DFT results

r²SCAN predicts that GdGaF6 (space group No. 148) has a max. atomic moment of 6.85 Bohr magnetons, a μ_0M_s of 0.68 T and a magnetic energy difference ΔE = E_other − EFM (lowest-energy other order) of 0.0 meV per magnetic atom.
r²SCAN predicts that half-Heusler CrNiAs has a max. atomic moment of 3.06 Bohr magnetons, a μ_0M_s of 0.81 T, a magnitude of the spin polarisation of the Fermi-level density of states of 88 % and a magnetic energy difference ΔE = E_other − EFM (lowest-energy other order) of 136 meV per magnetic atom. Measurements on CrNiAs (P-62m) find an ordered moment of 1.25 μB (powder, for Cr, neutron diffraction) and a net moment of 0.37 μB/atom (at 4.2 K, from magnetisation, by an Arrott plot, on a polycrystal).
r2SCAN+U gives Sr2Fe2O5 (space group No. 139) a max. atomic moment of 3.61 Bohr magnetons, a μ_0M_s of 0.00 T and a magnetic energy difference ΔE = E_other − EFM (lowest-energy other order) of -218.3 meV per magnetic atom. When Sr2Fe2O5 (Pnma) is measured, the ordered moment is 4.5 μB (for Fe, 77 K).
HSE predicts that GdU2O5F (space group Imm2) has a max. atomic moment of 6.88 Bohr magnetons, a μ_0M_s of 0.28 T and a magnetic energy difference ΔE = E_other − EFM (lowest-energy other order) of -1 meV per magnetic atom.